DFT results

According to HSE, AlBBaO4 (Cm, No. 8) has a calculated min. direct gap of 6.16 eV.
At the HSE level, LiNaO6V2 (C2/c, No. 15) shows a calculated min. direct gap of 4.79 eV.
At the HSE level, CdMgO2 (R-3m, No. 166) shows a calculated min. direct gap of 3.42 eV and a bandgap calculated with spin–orbit coupling (SOC) of 2.93 eV.
In the lab, SnS2 (P-3m1) shows a smallest direct gap of 2.88 eV (optical measurement). In the lab, SnS2 (hexagonal, P-3m1) shows a band gap of 2.3 eV. According to HSE, SnS2 (R-3m) has a calculated min. direct gap of 2.50 eV and a bandgap calculated with spin–orbit coupling (SOC) of 2.26 eV.
According to HSE, Mn3S4Se2 (Pbca, No. 61) has a calculated min. direct gap of 2.09 eV, a density of 4.13 g/cm^3 and a formation energy ΔE_cp relative to the most competing phases of 73 meV per atom.
At the r2SCAN+U level, Mg4O9V2 (P-3c1, No. 165) shows a calculated min. direct gap of 2.43 eV.
At the HSE level, CuGaS4Sn (I-4, No. 82) shows a calculated min. direct gap of 2.12 eV.
At the HSE level, Ba2SrTe7Th (Imm2, No. 44) shows a calculated min. direct gap of 0.71 eV, a density of 5.93 g/cm^3 and a formation energy ΔE_cp relative to the most competing phases of 44 meV per atom.
According to HSE, AgO2Tl (R-3m, No. 166) has a calculated min. direct gap of 0.74 eV.
According to HSE, SrCaMgAs2 (Cmc21) has a calculated min. direct gap of 1.84 eV.
At the r2SCAN+rVV10 level, S2SmTl (R-3m, No. 166) (remark: 4f levels left out) shows a calculated min. direct gap of 2.59 eV.
At the HSE level, Ge4Lu6O17 (P2/c, No. 13) shows a calculated min. direct gap of 5.38 eV.
According to HSE, Cr3Mg2O8 (P6_3mc, No. 186) has a calculated min. direct gap of 2.18 eV, a density of 4.12 g/cm^3 and a formation energy ΔE_cp relative to the most competing phases of 82 meV per atom.
According to HSE, Ca3PSb (Pm-3m, No. 221) has a calculated min. direct gap of 1.22 eV.
Measurements on InO6Sr2Ta (P21/c) find a band gap of 3.84 eV (powder, diffuse reflectance). According to HSE, double perovskite InO6Sr2Ta has a calculated min. direct gap of 6.07 eV.
At the HSE level, Rb2KAsF6 (Fm-3m) shows a calculated min. direct gap of 5.92 eV.